crystal	symmetry	experimental value	method	remark	result
CuNa$_{4}$O$_{4}$	C2/m	-	DFT (r2SCAN)	-	ρ 3.13 g cm⁻³; E$_{coh}$ per atom 3.38 eV per atom
VOF$_{2}$	Pna2$_{1}$	-	r2SCAN+U	-	maximum altermagnetic spin splitting 0.01 eV; mean altermagnetic spin-splitting energy ⟨ΔE⟩ 0.003 eV; E(lowest non-altermagnetic order) − E(lowest altermagnetic order) 0.1 meV per magnetic atom
Pb$_{2}$Tl$_{2}$Te$_{3}$	I2$_{1}$3	-	r2SCAN+rVV10	-	formation enthalpy -0.38 eV per atom
Be$_{5}$Ni$_{2}$N$_{2}$	Immm	-	DFT-PBE	-	formation enthalpy -0.49 eV per atom
KLiTe	P4/nmm	-	DFT-PBE	-	K$_{0}$ 19 GPa
Rh$_{3}$TiH	Pm-3m	-	DFT (r2SCAN)	-	K$_{0}$ 251 GPa
Ni2Fe2YCaGe2Si2	#115	-	DFT (r2SCAN)	-	theoretical band gap E$_{g}$ 0.00 eV
MoV$_{5}$Ge$_{2}$B	Amm2	-	DFT (r2SCAN)	-	magnetization M 0.00 Bohr magnetons per atom
BaH$_{2}$	P4$_{2}$/mnm	BaH2 (Pnma): volume = 18.54 Å³/atom (diffraction)	DFT (r2SCAN)	-	volume per atom 25.2 Å³/atom
RhLi	P-6m2	-	r2SCAN+rVV10	-	volume per atom 13.0 Å³/atom
ordered Cs$_{0.5}$Rb$_{0.5}$TcCl$_{3}$	Fm-3m	-	hybrid DFT (HSE06)	-	theoretical minimum direct band gap 2.98 eV
Lu2NiTiO6	R3	-	r2SCAN+U	-	formation enthalpy -3.19 eV per atom
GaCuPr	Imm2	-	DFT (r2SCAN)	4f moments left out	magnetization M 0.00 Bohr magnetons per atom
BeSr$_{2}$N$_{2}$	I4/mmm	-	hybrid DFT (HSE06)	-	theoretical band gap E$_{g}$ 1.83 eV
HfScLaBaO$_{6}$	F-43m	-	DFT (r2SCAN)	-	ρ 7.06 g cm⁻³; energy relative to competing phases 115 meV per atom; E$_{coh}$ per atom 6.97 eV per atom
EuAgCs$_{2}$Cl$_{6}$	Fm-3m	-	DFT (r2SCAN)	-	ρ 3.92 g cm⁻³; energy relative to competing phases -30 meV per atom; E$_{coh}$ per atom 3.45 eV per atom
NbGaRa$_{2}$O$_{6}$	Fm-3m	-	DFT (r2SCAN)	-	formation enthalpy -2.82 eV per atom
Ce3TlC	Pm-3m	-	DFT (r2SCAN)	-	ρ 8.23 g cm⁻³; energy relative to competing phases -100 meV per atom; E$_{coh}$ per atom 4.75 eV per atom; electronic DOS g(E$_{F}$) 1.06 per eV per atom
CuAu3S2	C2/c	-	DFT (r2SCAN)	-	formation enthalpy -0.13 eV per atom
Al$_{4}$ZnCo$_{2}$	C2/m	-	DFT (r2SCAN)	-	ρ 5.00 g cm⁻³; energy relative to competing phases 46 meV per atom; E$_{coh}$ per atom 3.94 eV per atom; electronic DOS g(E$_{F}$) 0.31 per eV per atom
PH$_{4}$Cl$_{3}$	P-1	-	r2SCAN+D4	-	magnetization M 0.00 Bohr magnetons per atom
TiAgF$_{6}$	P-1	-	r2SCAN+U	-	maximum on-site magnetic moment 0.62 μ_B; spontaneous magnetization 0.00 T; min(E$_{non}$-FM) − E$_{FM}$ -5 meV per magnetic atom
Fe$_{3}$O$_{5}$H$_{2}$	P2$_{1}$/m	-	r2SCAN+U	-	ρ 4.32 g cm⁻³; energy relative to competing phases 52 meV per atom
HfU$_{2}$	P6/mmm	-	DFT (r2SCAN)	-	volume per atom 20.9 Å³/atom